crystal	symmetry	system	experiment	method	remark	result
HfTi3Si4	P21/m	uniaxially strained by -2.25% along [100]	-	WC	-	DOS near EF (about ±0.4 eV) 0.390 states/eV per atom
HfZrO4	P-4m2	under biaxial strain of -3% in the (001) plane, other dimensions fixed	-	HSE06@PBE	-	calculated bandgap 6.2 eV
Pb2SiSe4	P21/c	-0.75% biaxial strain in the (001) plane	Pb2SiSe4 (P21/c): a = 8.567, b = 7.074, c = 13.616 Å (diffraction, on the paper's own axes)	GGA-PBEsol	-	a-axis length 8.397 angstrom; b 7.082 angstrom; lattice parameter c 13.67 angstrom; volumetric mass density 6.505 g/cm^3; average nearest-neighbor distance 2.469 angstrom; shortest bond length from Se to its first coordination sphere 2.279 angstrom
LiSb2	Pa-3	-	-	PW91	-	DOS near EF (about ±0.4 eV) 0.660 states/eV per atom
CdO	Fm-3m	at 3 GPa	CdO (rocksalt, Fm-3m) at ambient pressure: highest zone-centre phonon 262 cm⁻¹ (infrared measurements)	GGA-PBE	without LO-TO splitting	highest optical phonon frequency at Γ 253 1/cm
Ga6Sb5As	P3m1	-	-	AM05	doubtful: it includes the strain energy of another functional's geometry	enthalpy of formation -0.2 eV per atom
Zn3STe2	Cm	+3% (010) biaxial strain	-	Stillinger-Weber (force field)	-	cell volume per atom 26 Å³/atom
LuScSi2O7	C2	100% unlike-species pairs, C2 ordering	-	GGA-PBEsol	-	cell volume per atom 12 Å³/atom